We ran r2SCAN meta-GGA on Al6N2P3As (P3m1) (at 8 GPa) and found that its a is 3.547 Å, its lattice parameter c is 17.67 Å, its mass density is 3.085 g/cm3, its avg. NN distance r_NN is 2.093 Å, its shortest P nearest-neighbour distance is 2.238 Å and its distance from phosphorus to the furthest atom in its first coordination sphere is 2.312 Å.
When intermetallic Co4NiCu5 (P3m1, No. 156) is calculated with MACE-MPA-0 (machine-learned potential), the ΔH_f is 0.08 eV atom⁻¹.
When C15 Ni2La is calculated with DFT (PBEsol), the atomic volume is 15.8 Å³ per atom. In the lab, Ni2La (Fd-3m) shows a volume of 16.56 Å³/atom (diffraction).
When the magnesium cadmium zinc telluride MgCd3Zn2Te6 (P3m1, No. 156) is calculated with HSE06 hybrid DFT, the electron effective mass is 0.12 m₀.
We ran HSEsol on the silver thallium gallium sulfide Ag3TlGa2S6 (I-4, No. 82) and found that its calculated lowest direct band-gap energy E_dir is 1.422 eV and its reciprocal of the direction-averaged inverse hole effective mass is 0.439 m₀.
We ran DFT (PBEsol) on the vanadium molybdenum silicide VMo5Si2 (P-4m2, No. 115) (cell parameters taken from VMo5Ge2) and found that its density of states within about 0.2 eV of the Fermi energy is 0.512 states/eV per atom.
When intermetallic Ir3AgCu4 (Cm, No. 8) is calculated with SevenNet-0 (machine-learned potential), the bulk modulus B is 182 GPa.
We ran DFT (PBEsol) on FeRh3Al2 (P4/mmm) (-2.4% biaxial strain in the (001) plane, other dimensions held) and found that its E_strained − E_unstrained is 24.42 meV per atom and its average in-plane normal stress (+ tensile, − compressive) is -12.93 GPa.
When intermetallic TiRuPtAl (I-4m2, No. 119) is calculated with SOGGA11, the ΔH_f is -0.93 eV atom⁻¹.
When tetragonal TiSnO3 is calculated with AM05, the frequency of the lowest Γ-point optical mode (negative values denote imaginary frequencies) is 86.46 cm-1.
When intermetallic HfZr2In (P4/mmm, No. 123) is calculated with HSE06 hybrid DFT (remark: doubtful), the ⟨v_F⟩ is 4.514 10⁵ m/s.
We ran AM05 on GaNaAsH (P63mc, No. 186) (cell parameters taken from NaGaPH) and found that its calculated bandgap energy is 1.45 eV.
When the vanadium nickel selenide VNi3Se4 (P-42m, No. 111) (-1% isotropic strain within the (001) plane) is calculated with HSE06 hybrid DFT, the calculated bandgap energy is 0.00 eV.
When intermetallic NbNi3 (P63/mmc, No. 194) is calculated with PET-OMat-S (machine-learned potential), the ΔH_f is -0.27 eV atom⁻¹. As measured, NbNi3 (δ) has a formation enthalpy of -130 kJ/mol.
We ran DFT (PBEsol) on Sr2CaCoS6 (P21/c) and found that its polycrystalline longitudinal sound velocity is 4.645 km s⁻¹, its v_t (polycrystal) is 2.337 km s⁻¹ and its Debye characteristic temperature from elastic data is 282.7 K.
We ran DFT-LDA on Co3RuGeSi3 (R3, No. 146) (-3% isotropic strain within the (0001) plane) (remark: doubtful) and found that its E_strained − E_unstrained is 25.95 meV per atom and its average in-plane normal stress (+ tensile, − compressive) is -12.37 GPa.